When Zn5S4Te in I-4 is calculated with GGA-PBEsol, the elastic-constant Debye temperature T_D is 317.3 K.
When Gd3C in No. 71 is calculated with r²SCAN, the average volume per atom is 26.5 Å³ per atom.
We ran WC on RbYS2 in P63/mmc (+2.25% biaxial strain in the (10-10) plane) and found that its strain energy is 7.650 meV/atom and its average in-plane stress (tensile positive) is 1.973 GPa.
When ZrS in No. 129 ((110) biaxial strain, ε = -0.8%) is calculated with r²SCAN, the DOS near E_F (about ±0.2 eV) is 0.644 states/eV per atom, the strain energy is 2.232 meV/atom and the average in-plane stress (tensile positive) is -2.561 GPa.
When Ti3RhNi2 in No. 123 is calculated with HSE, the Voigt–Reuss–Hill shear modulus is 21.25 GPa, the Hill-averaged Young's modulus is 61.20 GPa, the stiffness matrix element C11 is 222.0 GPa, the stiffness matrix element C12 is 197.7 GPa, the stiffness matrix element C13 is 109.8 GPa and the stiffness matrix element C33 is 259.2 GPa.
When SiGeO4 in No. 15 is calculated with r2SCAN+rVV10, the computed band-gap energy is 5.02 eV.
We ran HSE on Sb2GaN2As in No. 156 and found that its average volume per atom is 18.7 Å³ per atom.
We ran TASK on RbMgBi in No. 129 and found that its conduction-band effective mass is 0.17 m0.
Experimentally, unstrained GeO2 (P42/mnm) has an electronic permittivity of 4.1 (in the basal plane). Experimentally, unstrained GeO2 (amorphous) has a refractive index of 1.607 (at 589 nm). When alpha-cristobalite GeO2 in P41212 (+3% biaxial strain in the (110) plane) is calculated with r2SCAN+D3(BJ)-ATM, the lowest optical phonon frequency at Γ (imaginary shown as negative) is 72.57 1/cm, the orientationally averaged electronic relative permittivity ε_r,∞ is 2.763 and the directionally averaged long-wavelength refractive index is 1.662.
When SnHg2ZnTe4 in No. 25 is calculated with GGA-PBEsol, the heat of formation is -0.13 eV atom⁻¹.
We ran r²SCAN on B3 AlP (+2% uniaxial strain parallel to [110]) and found that its strain energy is 3.399 meV/atom and its applied uniaxial stress (σ > 0 for tension) is 2.646 GPa.
We ran GGA-PBEsol on WMoPt4 in No. 123 (+1.6% uniaxial strain parallel to [001]) and found that its DOS near E_F (about ±0.2 eV) is 0.677 states/eV per atom and its applied uniaxial stress (σ > 0 for tension) is 5.084 GPa.